First-principles data

According to HSE06, MnCrNb2 (space group Fm-3m) (remark: without LO-TO splitting) has a highest-frequency Γ mode without LO–TO splitting of 279 cm^-1. At the r²SCAN level, Hg4SSe2Te (space group Pmm2) (remark: without LO-TO splitting) shows a highest-frequency Γ mode without LO–TO splitting of 221 cm^-1. According to r2SCAN+rVV10, Mo3Se4Te2 (space group P-3m1) (remark: without LO-TO splitting) has a highest-frequency Γ mode without LO–TO splitting of 301 cm^-1. According to PET-OMAD-S (machine-learned potential), Cu2TaW (space group P-6m2) (remark: without LO-TO splitting) has a highest-frequency Γ mode without LO–TO splitting of 221 cm^-1. According to r2SCAN+D3(BJ), C3IN (space group P21/m) (at 3 GPa) (remark: without LO-TO splitting) has a highest-frequency Γ mode without LO–TO splitting of 2296 cm^-1. According to HSE06, AgCd2Fe (space group P4/mmm) (+1% biaxial strain in the (001) plane) (remark: doubtful; without LO-TO splitting) has a highest-frequency Γ mode without LO–TO splitting of 178 cm^-1. According to PET-OMat-S (machine-learned potential), tantalum nitride (space group P-62m) (+0.8% biaxial strain in the (0001) plane) (remark: without LO-TO splitting) has a highest-frequency Γ mode without LO–TO splitting of 638 cm^-1. At the PET-OMat-S (machine-learned potential) level, Heusler SnNi2Ti (remark: without LO-TO splitting) shows a highest-frequency Γ mode without LO–TO splitting of 210 cm^-1. According to r²SCAN, TaNb4Mo (space group Cmmm) (remark: without LO-TO splitting) has a highest-frequency Γ mode without LO–TO splitting of 232 cm^-1. At the HSE06 level, BaLaZn4 (space group P6/mmm) (remark: without LO-TO splitting) shows a highest-frequency Γ mode without LO–TO splitting of 151 cm^-1. At the r²SCAN level, Na2RbCsBrCl3 (space group Cm) (remark: without LO-TO splitting) shows a highest-frequency Γ mode without LO–TO splitting of 191 cm^-1. According to HSE06, GaZn2PN4 (space group I-4) (remark: without LO-TO splitting) has a highest-frequency Γ mode without LO–TO splitting of 905 cm^-1. At the PBEsol level, AlZn2MgCa (space group I-4m2) (+1.5% biaxial strain in the (001) plane, other dimensions held) (remark: without LO-TO splitting) shows a highest-frequency Γ mode without LO–TO splitting of 261 cm^-1. According to PET-OMat-S (machine-learned potential), InAu2Y3 (space group P4/mmm) (remark: without LO-TO splitting) has a highest-frequency Γ mode without LO–TO splitting of 158 cm^-1. According to GFN1-xTB (tight binding), Al3Ga2P4As (space group Imm2) (remark: without LO-TO splitting) has a highest-frequency Γ mode without LO–TO splitting of 410 cm^-1. At the r²SCAN level, Ni3CoS4 (space group P-43m) (remark: without LO-TO splitting) shows a highest-frequency Γ mode without LO–TO splitting of 362 cm^-1. At the PBEsol level, PdRuTi4 (space group P4/mmm) (remark: without LO-TO splitting) shows a highest-frequency Γ mode without LO–TO splitting of 330 cm^-1. According to HSE06, CsPN2 (space group Fd-3m) (remark: without LO-TO splitting) has a highest-frequency Γ mode without LO–TO splitting of 1206 cm^-1. According to LDA, BaSi2 (space group P6/mmm) (remark: without LO-TO splitting) has a highest-frequency Γ mode without LO–TO splitting of 444 cm^-1. When BaSi2 (orthorhombic, Pnma) is measured, the highest zone-centre phonon is 486 cm⁻¹ (film, Raman microscopy). At the PBEsol level, wolframite indium tantalate (space group P2/c) (remark: without LO-TO splitting) shows a highest-frequency Γ mode without LO–TO splitting of 804 cm^-1. In the lab, it shows a highest zone-centre phonon of 829 cm⁻¹ (powder, Raman scattering). According to PET-MAD-S 1.6 (machine-learned potential), CaAgCu4 (space group F-43m) (remark: without LO-TO splitting) has a highest-frequency Γ mode without LO–TO splitting of 254 cm^-1. At the r²SCAN level, Cu3PtTa2 (space group R-3m) (remark: without LO-TO splitting) shows a highest-frequency Γ mode without LO–TO splitting of 347 cm^-1. According to r2SCAN+D3(BJ), Ca2Mg2AsS2Cl (space group Imm2) (remark: without LO-TO splitting) has a highest-frequency Γ mode without LO–TO splitting of 322 cm^-1. At the SevenNet-l3i5 (machine-learned potential) level, Al3PdIr2Zr3 (space group P-62m) (remark: without LO-TO splitting) shows a highest-frequency Γ mode without LO–TO splitting of 309 cm^-1. According to r²SCAN, Ti2SiGe3 (space group P3m1) (remark: without LO-TO splitting) has a highest-frequency Γ mode without LO–TO splitting of 368 cm^-1. According to HSE12s, SnCuPdLu (space group F-43m) (on the lattice of ScPdCuSn) (remark: without LO-TO splitting) has a highest-frequency Γ mode without LO–TO splitting of 161 cm^-1. According to PBEsol, Be2LiNaSb2 (space group P-3m1) (remark: without LO-TO splitting) has a highest-frequency Γ mode without LO–TO splitting of 482 cm^-1. At the PET-MAD-S 1.6 (machine-learned potential) level, AlNb4C2P (space group P-6m2) (remark: without LO-TO splitting) shows a highest-frequency Γ mode without LO–TO splitting of 589 cm^-1. At the LDA level, AlGa3AsSb2P (space group Pm) (remark: without LO-TO splitting) shows a highest-frequency Γ mode without LO–TO splitting of 412 cm^-1. According to r²SCAN, Bi2ZrCu2 (space group P-3m1) (remark: without LO-TO splitting) has a highest-frequency Γ mode without LO–TO splitting of 204 cm^-1. At the MACE-MPA-0 (machine-learned potential) level, In4BiSb3 (space group P-43m) (+2.4% uniaxial strain along [001], other dimensions held) (remark: without LO-TO splitting) shows a highest-frequency Γ mode without LO–TO splitting of 163 cm^-1. According to r²SCAN, Al3GaN4 (space group P-43m) (at 10 GPa) (remark: without LO-TO splitting) has a highest-frequency Γ mode without LO–TO splitting of 763 cm^-1.